{"formula": "Y3LuCo4", "sg": "Cm", "case": "external pressure of 7.5 GPa", "xc": "HSE06 hybrid DFT", "remark": "doubtful: it relaxed to a cell whose proportions differ from the given one's by over 8%", "calculated electronic band gap [eV]": 0.00}
{"formula": "Li3LaAs2", "sg": "P-3m1", "xc": "r2SCAN meta-GGA", "lowest ω_opt(Γ) (< 0 if imaginary) [cm-1]": 106.2}
{"formula": "Pb2MgN6C6O6", "sg": "R-3", "xc": "DFT (PBEsol)", "remark": "doubtful: the cell isn't fully relaxed", "average volume per atom [Å3/atom]": 10.7}
{"formula": "Na2LiSbS4", "sg": "P-42m", "xc": "r2SCAN meta-GGA", "electron effective mass [m₀]": 0.85}
{"formula": "LiCu3TiTe4", "sg": "P-43m", "xc": "HISS", "lowest ω_opt(Γ) (< 0 if imaginary) [cm-1]": 57.06}
{"formula": "SrCdAsI", "sg": "R-3m", "case": "+2% (0001) biaxial strain", "xc": "CAM-B3LYP", "remark": "doubtful: the k-mesh, or the interpolation on it, may be too coarse", "calculated Eg (direct) [eV]": 4.071}
{"formula": "HgHCl", "sg": "P1", "xc": "SG4", "remark": "doubtful: it includes the strain energy of another functional's geometry", "formation enthalpy [eV atom⁻¹]": -0.27}
{"formula": "Cs3RbAs4H4", "sg": "P1", "xc": "HSE06 hybrid DFT", "cell parameter a [Å]": 6.776, "lattice constant b [Å]": 7.617, "lattice parameter c [Å]": 7.629, "ρ_calc [g/cm3]": 3.664, "mean nearest-neighbor separation [Å]": 2.048, "shortest bond length from Cs to its first coordination sphere [Å]": 3.055}
{"formula": "Cd2HgZnTe4", "sg": "R3m", "xc": "DFT (PBEsol)", "remark": "without LO-TO splitting", "highest phonon wavenumber at q = 0 (without LO–TO splitting) [cm-1]": 180}
{"formula": "BaNa2La", "sg": "P4/mmm", "xc": "HSE06 hybrid DFT", "density of states within about 0.2 eV of the Fermi energy [states/eV per atom]": 0.929}
{"formula": "Zn2GeO4", "sg": "Imma", "xc": "HSE06 hybrid DFT", "average volume per atom [Å3/atom]": 10.6, "expt.": "Zn2GeO4 (R-3): volume 13.41 Å³/atom (diffraction)"}
{"formula": "NaPCO", "sg": "R-3", "xc": "r2SCAN meta-GGA", "calculated Eg (direct) [eV]": 3.355}